Simulation summary

[HISS] tetragonal Sm2CrMoO8 in I-4m2: maximum local spin moment = 4.920 μB
[rVV10] orthorhombic CrBrI2 in Amm2 (remark: not the ground state): maximum local spin moment = 2.936 μB, total energy with respect to the Ama2 structure = 0.010 meV/atom
[HSE12s] Ba2FePbO6 in Fm-3m, at 9 GPa (remark: not the ground state): maximum local spin moment = 3.858 μB
[HSE] tetragonal TiFe2Ga in P4/mmm (remark: doubtful): maximum local spin moment = 2.292 μB
[HSE12] FeO in P63/mmc, spins up-up-down (remark: doubtful: the cells may be in different spin or electronic states, so their differences needn't come from the stated change): maximum local spin moment = 3.646 μB [experiment: FeO (Fm-3m): ordered moment 4.03 μB (for Fe, for the composition Fe₀.₉₉O, at 8 K, by neutron diffraction, on a powder)]
[WC] tetragonal Rb2VBr2I4 in I4/mmm: maximum local spin moment = 1.110 μB
[GGA-PBEsol] tetragonal La2Fe2O3S2 in I4/mmm, uniaxial strain ε = +2.4% along [110]: maximum local spin moment = 3.102 μB, energy difference ΔE with respect to the unstrained lattice = 4.210 meV/atom [experiment: unstrained La2Fe2O3S2 (anti-Sr2MnO2Mn2Sb2 type, tetragonal, I4/mmm): ordered moment 3.3 μB (for Fe, 1.8 K, neutron powder diffraction)]
[revTPSS] rhombohedral CoRhCl6 in R-3, pressure: 12 GPa: maximum local spin moment = 0.000 μB
[r2SCAN+D3(BJ)] IrSi4O10 in P4/ncc, on the lattice of CoSi4O10 (remark: doubtful: two programs disagree under rVV10): maximum local spin moment = 1.458 μB
[TASK] stannite-type CuMn2InSe4, uniaxial strain ε = +1% along [110]: maximum local spin moment = 4.434 μB
[optB86b-vdW+U] monoclinic MgMn2Cl6 in C2/m (remark: not the ground state): maximum local spin moment = 4.612 μB
[HSE] tetragonal UPt2Si2 in I4/mmm: maximum local spin moment = 2.423 μB [experiment: UPt2Si2 (P4/nmm): ordered moment 1.67 μB (for U)]
[PBE0] rhombohedral CaCo3SiGe3O12 in R-3: maximum local spin moment = 2.729 μB
[GGA-PBEsol] NdBiO2Te in P21/m: maximum local spin moment = 2.848 μB, 50th-percentile optical transition energy = 3.280 eV
[B3PW91] Mg2MnCl6 in C2/m, spins ferromagnetic: maximum local spin moment = 4.551 μB
[optB88-vdW] rhombohedral SrVF6 in R-3m, ferromagnetic (0001) sheets with alternating magnetization: maximum local spin moment = 0.896 μB
[HSE] Cm3CdO4 in R-3m: maximum local spin moment = 6.540 μB
[GGA-PBEsol] Ba2NiF6 in P-3m1: maximum local spin moment = 1.658 μB [experiment: Ba2NiF6 (tetragonal, I4/mmm): ordered moment 1.9 μB (for Ni, 4.2 K)]
[PBEsol+U] orthorhombic Ga2CrTeO8 in Cmmm, biaxially strained by +2.4% in the (001) plane: maximum local spin moment = 2.073 μB
[HSE] Hf2TiVO8 in Immm: maximum local spin moment = 1.001 μB
[AM05] hexagonal manganese carbodiimide in P-6m2: maximum local spin moment = 4.282 μB
[GGA-PBEsol] orthorhombic Sr2MnF6 in Cmce: maximum local spin moment = 4.446 μB
[HSE] LiY2OsO6 in P21/c: maximum local spin moment = 2.167 μB
[HSE] tetragonal uranium nitride chloride in P4/nmm, uniaxial strain ε = +1% along [001]: maximum local spin moment = 1.574 μB